Computed values

According to r2SCAN+rVV10, SiAs<sub>4</sub>Se<sub>8</sub> (F-43m) has a bulk modulus B<sub>0</sub> of 41 GPa.
According to r2SCAN, rhombohedral SmAlO<sub>3</sub> has an E<sub>f</sub> of -3.61 eV per atom. In experiments on SmAlO3 (perovskite, Pnma), the formation enthalpy is -1790 kJ/mol, or -3.7104 eV/atom (298 K).
According to r2SCAN, Ba<sub>2</sub>MgMoO<sub>6</sub> (Fm-3m) has a ρ<sub>calc</sub> of 6.15 g/cm^3, a decomposition energy (negative if stable) of -38 meV per atom and a cohesive energy of 5.73 eV per atom.
At the r2SCAN+rVV10 level, BiCu<sub>2</sub>SbS<sub>4</sub> (P2<sub>1</sub>/c) shows an atomic volume of 21.1 Å³ per atom.
At the r2SCAN+rVV10 level, CuAu-ordered CuGaS<sub>2</sub> (P-4m2) shows an E<sub>f</sub> of -0.70 eV per atom.
According to r2SCAN, a (102)-oriented surface of La<sub>3</sub>CoGa<sub>2</sub> (P4/mmm) has a work function φ of 2.46 eV.
At the r2SCAN level, BaZrO<sub>3</sub> (Imma) shows an electronic part of the relative permittivity at the r²SCAN level of 4.48. In experiments on BaZrO3 (Pm-3m), the electronic permittivity is 4.
At the r2SCAN level, KCaVO4 (Pnma) shows a net magnetization of 0.00 μB per atom.
According to r2SCAN, Ni<sub>3</sub>InAs (P-6m2) has a bulk modulus B<sub>0</sub> of 147 GPa.
At the r2SCAN level, Zn<sub>23</sub>PdO<sub>24</sub> (C2/m) shows a ρ<sub>calc</sub> of 7.01 g/cm^3, a decomposition energy (negative if stable) of 130 meV per atom and a cohesive energy of 3.67 eV per atom.
At the r2SCAN+rVV10 level, CsNaLi<sub>6</sub>Si<sub>8</sub>O<sub>20</sub> (Pm) shows a net magnetization of 0.00 μB per atom.
According to DD-RSH-CAM with spin-orbit coupling, Al<sub>2</sub>TaVN<sub>4</sub> (Pmmn) has a calculated energy band gap of 1.26 eV.
According to r2SCAN, TlLaSe<sub>2</sub> (R-3m) has a bulk modulus B<sub>0</sub> of 38 GPa.
At the r2SCAN, against HSE06's band edges level, aluminum substituting for titanium in RbTlTi<sub>2</sub>O<sub>5</sub> (Cm) shows an energy of the defect's acceptor level (E<sub>VBM</sub> = 0) of 1.28 eV and a depth of the deepest CTL from the closest band edge of 1.28 eV.
At the HSE06 level, KGdI<sub>4</sub> (P2/m) shows an E<sub>f</sub> of -1.58 eV per atom.
At the r2SCAN level, W<sub>2</sub>ReRh<sub>3</sub> (P2/m) shows an rms Fermi velocity of 5.48 10⁵ m/s.
According to r2SCAN, a (10-11)-oriented surface of AlNb<sub>2</sub>N<sub>3</sub> (P6<sub>3</sub>/mmc) has a surface formation energy of 2.73 J/m2.
At the r2SCAN level, Ni34PdPt4AuSnGe38B (Cm) shows a bulk modulus B<sub>0</sub> of 146 GPa.
At the r2SCAN+rVV10 level, CuMnP2S6 (C2) shows a bulk modulus B<sub>0</sub> of 33 GPa.
At the r2SCAN+rVV10 level, InSn<sub>2</sub>Te<sub>2</sub>I (Cmcm) shows a net magnetization of 0.00 μB per atom.
According to r2SCAN+rVV10, a (01-18)-oriented surface of Ba<sub>4</sub>O<sub>3</sub> (R-3m) has a surface formation energy of 0.43 J/m2.
At the r2SCAN level, Fe<sub>5</sub>Co<sub>4</sub>Ge (Cmmm) shows a net magnetization of 2.10 μB per atom.
According to r2SCAN+rVV10, a (014)-oriented surface of Cs<sub>6</sub>Pb<sub>5</sub>InBr<sub>18</sub> (P-1) has a surface formation energy of 0.24 J/m2.
According to r2SCAN+rVV10, a (112)-oriented surface of La<sub>3</sub>RhC<sub>4</sub> (Immm) has a work function φ of 2.52 eV.
According to r2SCAN, Zr2TiVN4 (R-3m) has a bulk modulus B<sub>0</sub> of 246 GPa.
According to r2SCAN, Sr3VO4(AsO4) (R3) has an elastic shear modulus of 41 GPa and a modulus of elasticity in tension of 107 GPa.
At the r2SCAN level, Zr<sub>2</sub>Al<sub>5</sub>Ge (Cmmm) shows a net magnetization of 0.00 μB per atom.
At the a learned potential, on a structure that the potential relaxed and DFT didn't level, NaPt<sub>8</sub> (P-3m1) shows a volume after relaxation with a machine-learning interatomic potential instead of DFT of 14.96 Å³ per atom, an energy of formation ΔE<sub>f</sub> from a machine-learned interatomic potential at the geometry optimized with that potential rather than DFT of -0.027 eV per atom and a MLIP energy above competing phases (MLIP-relaxed structure, no DFT relaxation) of 56 meV per atom.
According to r2SCAN+rVV10, Ni7Ga16CrS32 (C2/m) has a ρ<sub>calc</sub> of 3.96 g/cm^3, a decomposition energy (negative if stable) of 10 meV per atom and a cohesive energy of 4.06 eV per atom.
At the PBEsol level, MgF2 (P2/m) shows an atomic volume of 12.1 Å³ per atom. Experiment gives MgF2 (P42/mnm) a volume of 10.73 Å³/atom (diffraction).
At the r2SCAN+rVV10 level, Ta<sub>6</sub>C<sub>2</sub>NCl<sub>6</sub> (C2/m) shows an exfoliation energy (E<sub>exf</sub>) of 23.5 meV Å⁻².
At the r2SCAN+U level, Ni16CoSi7O32 (P-43m) shows an elastic shear modulus of 105 GPa and a modulus of elasticity in tension of 273 GPa.